Calculated properties

r2SCAN gives SrSnZr2O6 (space group R3) a V/N of 15.9 Å^3/atom.
r2SCAN predicts that NiGe (space group P2_13) has a V/N of 12.7 Å^3/atom. Measurements on NiGe (Pnma) find a volume of 13.40 Å³/atom (diffraction).